Simulation summary

Q: What does r2SCAN+rVV10 give for zinc telluride [P6_422]?
A: The atomic volume is 25.5 A^3/atom.
In the lab, ZnTe (F-43m) shows a volume of 28.22 Å³/atom (diffraction).

Q: What does DFT-PBEsol give for Y4Au3Zn [P4/mmm]?
A: The atomic volume is 22.2 A^3/atom.

Q: What does MACE-MPA-0+D3(BJ) (machine-learned potential) give for InRhBr6 [C2]?
A: The atomic volume is 28.6 A^3/atom.

Q: What does hybrid DFT (HSE06) give for TlMnSbI6 [P312]?
A: The atomic volume is 43.8 A^3/atom.

Q: What does r2SCAN+rVV10 give for ordered Sn0.25Si0.75 [Pmmn]?
A: The atomic volume is 23.3 A^3/atom.

Task: estimate the PET-MAD-S 1.6 (machine-learned potential) result for Ga3PAs2 [C222_1].
Answer: atomic volume 21.9 A^3/atom

Task: estimate the DFT-PBEsol result for Ba4Sr2AlGaO2 [I4/mmm].
Answer: atomic volume 29.4 A^3/atom

Q: What does DFT (r2SCAN) give for monoclinic lanthanum disulfide?
A: The atomic volume is 23.3 A^3/atom.
In experiments on LaS2 (Pnma), the volume is 22.93 Å³/atom (diffraction).

Task: estimate the DFT (r2SCAN) result for SmTlSe2 [R-3m].
Answer: atomic volume 30.4 A^3/atom

Task: estimate the PET-MAD-S 1.6 (machine-learned potential) result for Al5PAsSb3 [Imm2].
Answer: atomic volume 26.2 A^3/atom

Q: What does DFT-PBEsol give for ZrTiFe4Zn40 [F-43m]?
A: The atomic volume is 13.8 A^3/atom.

Q: What does DFT-PBEsol give for Hf2ZnN [Cmcm]?
A: The atomic volume is 15.3 A^3/atom.